{"formula": "LiO", "sg": "C2/m", "case": "-3.6% axial strain along [010] at fixed cross-section", "xc": "LDA", "calculated Eg^dir [eV]": 2.942, "experiment": "unstrained LiO (P63/mmc): optical gap 3.0 eV (powder, 295 K, UV/Vis diffuse reflectance)"}
{"formula": "KrH2", "sg": "P42/mnm", "xc": "GW (G₀W₀@r²SCAN)", "calculated Eg^dir [eV]": 13.36}